[HSE06] In3AsSe3 (R3m): computed E_gap = 1.4 eV
[HSE06] K8FeSb7S16 (C2): computed E_gap = 1.9 eV
[HSE06] Th3N4 (I-43d): computed E_gap = 2.7 eV; vs experimental value: Th3N4 (R-3m): band gap 1.7 eV
[HSEsol] Bi2O3 (P-421c): computed E_gap = 2.6 eV; vs experimental value: band gap 2.58 eV (β, tetragonal)
[HSE06+D3] Ca2Cd2As2Te (R-3m): computed E_gap = 1.6 eV
[HSE06] KIr4Al3Ge (P4/nmm): computed E_gap = 0.0 eV
[r2SCAN+rVV10] Li3Ba2AgTe4 (P-3m1): computed E_gap = 2.0 eV
[HSEsol] CuIn5S8 (R-3m): computed E_gap = 1.4 eV; vs experimental value: CuIn5S8 (alloy, Fd-3m): band gap 1.5 eV (optical gap)